Calculated properties

Cs2AgBSe4 (P-1) by HSE06 -> calculated band-gap energy 2.26 eV
Br1 I5 Pd1 Rb2 (Fmm2, no. 42) by HSE06 -> calculated band-gap energy 0.77 eV
Na4 S8 Sn3 (P-4, no. 81) by HSE06 -> calculated band-gap energy 2.99 eV
Al2 Lu2 O7 Sr1 (I4/mmm, no. 139) by r²SCANh -> calculated band-gap energy 5.66 eV
Cr1 F3 Fe1 O3 (C2/m, no. 12) by PBE -> calculated band-gap energy 1.23 eV
Cu2 Hf1 Se4 Tl2 (P42/mcm, no. 132) by HSE06 -> calculated band-gap energy 1.59 eV
Ag3 N1 O3 Se1 (R3c, no. 161) by HSE06 -> calculated band-gap energy 1.86 eV
La2Be2TiO7 (P-421m) by r2SCAN -> calculated band-gap energy 4.19 eV
molybdic anhydride (P63/m, no. 176) by r²SCAN+rVV10 -> calculated band-gap energy 3.14 eV [experimental value: MoO3 (Pnma): band gap = 2.8 eV (powder, diffuse reflectance)]
Bi2 S2 Te1 (C2/m, no. 12) by r²SCAN+D4 -> calculated band-gap energy 0.51 eV
Co1 Ga1 Rh2 (Fm-3m, no. 225) by r2SCAN -> calculated band-gap energy 0.00 eV
Al1 Li1 O4 Si1 (I212121, no. 24) by HSE06 -> calculated band-gap energy 6.87 eV
Cu1 Nb1 O3 (C2/m, no. 12) by r²SCANh -> calculated band-gap energy 2.00 eV [experimental value: band gap = 2.0 eV]
divanadium pentoxide (C2/m, no. 12) by HSE06 -> calculated band-gap energy 3.42 eV [experimental value: V2O5 (orthorhombic layered (Pmmn)): optical gap = 2.3 eV (single crystal, 300 K, transmission EELS)]
Na2 Nb3 O6 (P-62m, no. 189) by r2SCAN -> calculated band-gap energy 0.00 eV
L11 PtCu (R-3m, no. 166) by PBE -> calculated band-gap energy 0.00 eV
anhydrous beryllium sulfate (Cc, no. 9) by HSE06 -> calculated band-gap energy 8.84 eV
Ba2 O6 Pb1 Ti1 (P4mm, no. 99) by r²SCANh -> calculated band-gap energy 2.32 eV
O5 Tl4 W1 (Cc, no. 9) by r2SCAN -> calculated band-gap energy 2.37 eV
lithium orthoantimonate (C2/m, no. 12) by HSE06 -> calculated band-gap energy 4.55 eV
BPO4 (P2/c) by GW (G₀W₀@r²SCAN) -> calculated band-gap energy 11.01 eV
As1 Li1 S1 Te1 (Pmc21, no. 26) by r²SCAN+D4 -> calculated band-gap energy 0.48 eV
ferroelectric LiTaO3 (R3c) by HSE06 -> calculated band-gap energy 5.43 eV [experimental value: band gap = 4.7 eV]
Cs2 Cu1 Sb1 (Cmcm, no. 63) by HSE06 -> calculated band-gap energy 1.78 eV
Ag1 Au1 Cl6 K2 (P21/c, no. 14) by HSE06 -> calculated band-gap energy 0.90 eV
Na4SnSe4 (P-421c) by HSE06 -> calculated band-gap energy 2.46 eV [experimental value: Na4SnSe4 (tetragonal): band gap = 2.17 eV (single crystal)]
Ba1 In1 Te3 Tl3 (Fmm2, no. 42) by HSE06 -> calculated band-gap energy 0.45 eV
Cr1 Fe1 O7 V1 (P-1, no. 2) by r²SCAN+U -> calculated band-gap energy 2.26 eV
Gd1 Na1 Se2 (R-3m, no. 166) by PBE -> calculated band-gap energy 1.50 eV
Cs1 Cu2 F5 (I41md, no. 109) by r²SCAN+rVV10 -> calculated band-gap energy 1.10 eV
Al1 C2 Li1 O6 (P-31c, no. 163) by HSE06 -> calculated band-gap energy 6.69 eV
CsRbZrF6 (F-43m) by HSE06 -> calculated band-gap energy 9.40 eV